Formula	Symmetry	Case	Theory	Result	experiment
Cu2CdSiSe2Te2	C2	-	HSE	lattice parameter a 12.78 Å; lattice parameter b 5.961 Å; c-axis length 5.945 Å; density ρ 5.574 g/cc; average distance from each atom to its closest neighbor 2.445 Å; conventional unit cell angle β 116.4 °	-
ZrPtGe	Pnma	under biaxial strain of +0.5% in the (001) plane	r²SCAN	lattice parameter a 6.727 Å; lattice parameter b 4.008 Å; c-axis length 7.670 Å; density ρ 11.53 g/cc; average distance from each atom to its closest neighbor 2.618 Å; shortest Ge nearest-neighbour distance 2.531 Å	ZrPtGe (Pnma): a = 6.658, b = 3.975, c = 7.665 Å (powder XRD, on the paper's own axes)